AgIrMoW (Pmm2, orthorhombic)
functional: DFT-PBEsol
cell volume per atom: 15.1 Å³ per atom

Pt$_{2}$Sn$_{2}$S$_{7}$Se (P3m1, trigonal)
functional: PET-OMat-S+D3(BJ) (machine-learned potential)
cell volume per atom: 20.0 Å³ per atom

Sn$_{3}$S$_{2}$Se (P$\bar{3}$m1, trigonal)
functional: optB88-vdW
cell volume per atom: 25.9 Å³ per atom

gallium nitride
functional: GFN1-xTB (tight binding)
cell volume per atom: 13.0 Å³ per atom
observed: volume = 11.52 Å³/atom (diffraction)

MoW$_{2}$O$_{9}$ (Cmmm, orthorhombic), biaxially strained by -0.8% in the (001) plane
functional: PW91
cell volume per atom: 15.1 Å³ per atom

Ni$_{3}$PtTi$_{4}$Si$_{4}$ (Pm, monoclinic), biaxially strained by -2.4% in the (001) plane
functional: DFT (r2SCAN)
cell volume per atom: 13.0 Å³ per atom

Co2GeSi (P21), -1.2% uniaxial strain along [001]
functional: PET-MAD-S 1.6+D3(BJ) (machine-learned potential)
cell volume per atom: 10.9 Å³ per atom

CoPdSi$_{2}$ (P4mm, tetragonal)
functional: SevenNet-0 (machine-learned potential)
remark: doubtful: it relaxed to a cell whose proportions differ from the given one's by over 8%
cell volume per atom: 12.9 Å³ per atom

ordered GaAs$_{0.875}$P$_{0.125}$ (P3m1, trigonal), biaxially strained by -1.6% in the (0001) plane
functional: GFN1-xTB (tight binding)
cell volume per atom: 23.2 Å³ per atom

Mo$_{3}$TaSe$_{8}$ (P$\bar{6}$m2, hexagonal)
functional: PBE+D3(BJ)
cell volume per atom: 20.1 Å³ per atom

ordered Zr$_{0.5}$Ti$_{0.5}$Si$_{2}$ (Amm2, orthorhombic), biaxially strained by +0.5% in the (001) plane
functional: PET-MAD-S 1.6 (machine-learned potential)
cell volume per atom: 15.5 Å³ per atom

Ge9Si (R3m), +1.5% biaxial strain in the (10-10) plane
functional: PET-MAD-S 1.6 (machine-learned potential)
cell volume per atom: 23.1 Å³ per atom

RuBiO$_{3}$ (R3c, rhombohedral)
functional: DFT-PBE
cell volume per atom: 12.4 Å³ per atom

Te$_{2}$V$_{2}$O$_{9}$ (Fdd2, orthorhombic)
functional: PET-OMat-S (machine-learned potential)
cell volume per atom: 14.0 Å³ per atom
observed: volume = 13.21 Å³/atom (diffraction)

Ni$_{6}$Ca$_{2}$P$_{5}$ (I4/mmm, tetragonal), [001] axis strained uniaxially by -1.5%
functional: DFT-PBEsol
cell volume per atom: 13.2 Å³ per atom

ordered InP$_{0.5}$As$_{0.5}$ (P$\bar{4}$m2, tetragonal)
functional: PBE+D3(BJ)
cell volume per atom: 27.3 Å³ per atom